Calculated properties

Formula & Space group & Case & Functional & Remark & Result & experimental value \\
\hline
MgCdZnO$_3$ & P3m1, trigonal & - & HSE06@PBE & - & computed minimum direct energy gap 2.525 eV & - \\
In & I4/mmm & (100) surface, 5.0 Å film & WC & doubtful & electronic DOS in a window of about ±0.2 eV centered on the Fermi energy 0.560 states/eV per atom & - \\
aluminum nitride (1 1 0) & F$\bar{4}$3m, cubic & film 9.3 angstroms in thickness & PBE+D3(BJ) & doubtful: it includes the strain energy of another functional's geometry & surface formation energy 2.70 J m⁻² & - \\
CoAl$_2$ & P$\bar{3}$m1, trigonal & - & GGA-PBE & - & cell parameter a 2.749 Å; cell length c 12.96 Å & - \\
SbI$_3$Cl$_8$ & P$\bar{1}$, triclinic & Se dopant on an I site ($\mathrm{Se_{I}}$) (next to 2 I), doped with 16.7% selenium & PBE+D3(BJ) & - & cell spin magnetic moment 1 μB; maximum spin magnetic moment on a single atom 0.178 μB & - \\
Ni & R-3m & neutral Ni vacancy, under +1.6% of biaxial strain in the (111) plane, 27-atom cell & GGA-PBE & - & mean outward relaxation of the nearest neighbours around the defect -0.024 Å; displacement d$_{max}$ of the most displaced host atom 0.028 Å & - \\
MgAg2Cd & Fm-3m & - & r²SCAN & - & cell parameter a 6.640 Å & a = 6.639 Å (diffraction) \\
Mg3ZnO4 & Pm-3m & neutral Mg vacancy, 32-atom cell & GGA-PBE & doubtful: the moment doesn't fit the electron count, so bands are partly filled on this k-mesh & cell spin magnetic moment 0.972 μB; maximum spin magnetic moment on a single atom 0.068 μB & - \\
BST50 & Cm, monoclinic & neutral O self-interstitial ($\mathrm{O_{i}}$), 30 atoms per supercell, pure elements as reference & rVV10 & doubtful: it includes the strain energy of another functional's geometry & E$_{form}$ 1.94 eV & - \\
silver copper sulfide (0 1 0) & Pnma, orthorhombic & film 4.0 angstroms in thickness & GGA-PBEsol & - & IP 5.37 eV & - \\
HfTiO4 & C2/m & (100) surface, 15.2 Å film & WC & - & computed minimum direct energy gap 2.458 eV & - \\
HfZrTiN$_3$ (0 1 0) & Imm2, orthorhombic & film 9.0 angstroms in thickness & GGA-PBEsol & doubtful: it includes the strain energy of another functional's geometry & surface formation energy 1.64 J m⁻² & - \\
InScO$_3$ (0 0 1) & C2/m, monoclinic & film 19.9 angstroms in thickness & GGA-PBE & - & avg. NN distance r$_{NN}$ 2.091 Å; geometric slab thickness excluding atomic radii 17.74 Å; smallest interatomic separation 2.000 Å & - \\
In6Al & C2/m & (001) surface, 9.4 Å film & r2SCAN+D3(BJ)-ATM & - & computed band gap 0.00 eV & - \\
HfZr$_2$TiSi$_3$Ge & Pm, monoclinic & - & GGA-PBE & - & electronic DOS in a window of about ±0.4 eV centered on the Fermi energy 0.353 states/eV per atom; mixing energy relative to HfTi$_3$Si$_3$Ge and HfZr$_3$Si$_3$Ge in the Pm structure 16.02 meV per atom & - \\
Ca$_3$MgCdO$_5$ & Imm2, orthorhombic & - & GGA-PBEsol & - & mixing energy relative to Mg$_4$CdO$_5$ and Ca$_4$CdO$_5$ in the Immm structure 40.42 meV per atom & - \\